Computed values

With N12, we obtain for CsRbK2OI2 (I4mm) a volume of 39.4 Å³ per atom.
Calculations on the Hf-V-Mo compound Hf2VMo2 (R-3m) (uniaxially strained by +1.2% along [11-20]) with hybrid DFT (HSE06) yield a volume of 17.4 Å³ per atom.
Calculations on the Sc-Ru-Pt compound Sc2RuPt (P4/mmm) (+3% equibiaxial strain in (100)) with hybrid DFT (HSE06) yield a volume of 17.6 Å³ per atom.
Calculations on MgGeN2O8 (C2/m) with DFT-PBEsol yield a volume of 9.5 Å³ per atom.
Calculations on the Ti-Ni compound Ti2Ni (I4/mcm) with PET-OMat-S (machine-learned potential) yield a volume of 14.8 Å³ per atom. In experiments on Ti2Ni (Fd-3m), the volume is 14.94 Å³/atom (diffraction).
Calculations on CdIn2SiP4 (I-42m) with DFT-PBEsol yield a volume of 23.1 Å³ per atom.
Calculations on ZnCdSi2P3As (P1) with hybrid DFT (HSE06) yield a volume of 20.8 Å³ per atom.
With SCAN+rVV10, we obtain for hafnium nitride (Hf4N) (Pm-3m) a volume of 17.6 Å³ per atom.